Computed values

- tetragonal CaGdAlO$_4$ in I4mm: PBE largest atomic magnetic moment 6.79 μB, volume magnetization μ$_{0M}$ 0.00 T, energetic preference for ferromagnetism over the lowest-lying alternative ordering -2 meV per magnetic atom
- beta-FeB: PBE largest atomic magnetic moment 1.20 μB, volume magnetization μ$_{0M}$ 0.85 T, magnitude of the spin polarization at the Fermi level 74 %, energetic preference for ferromagnetism over the lowest-lying alternative ordering 21 meV per magnetic atom; vs observed: ordered moment 1.1 μB (for Fe, 4 K, magnetisation), saturation moment per atom 0.56 μB (extrapolated to 0 K)
- tetragonal NaTiH$_4$ in P4/nbm: r2SCAN largest atomic magnetic moment 0.49 μB, volume magnetization μ$_{0M}$ 0.00 T, energetic preference for ferromagnetism over the lowest-lying alternative ordering -55.3 meV per magnetic atom
- Li2MnF4 in Cmmm: r2SCAN (remark: the magnetic order is undecided) largest atomic magnetic moment 4.18 μB, volume magnetization μ$_{0M}$ 0.00 T, energetic preference for ferromagnetism over the lowest-lying alternative ordering 0.0 meV per magnetic atom